{"compound": "Cs2FI", "space_group": "R-3m, #166", "method": "PET-MAD-S 1.6 (machine-learned potential)", "formation energy [eV/atom]": -2.33}
{"compound": "orthorhombic MgGeN2", "space_group": "Pna2_1, #33", "system": "+3% (100) biaxial strain, out-of-plane dimension fixed", "method": "HSE06@PBE", "theoretical band gap [eV]": 3.81, "experiment": "MgGeN2 (Pna21): band gap = 4.28 eV (film, optical transmittance)"}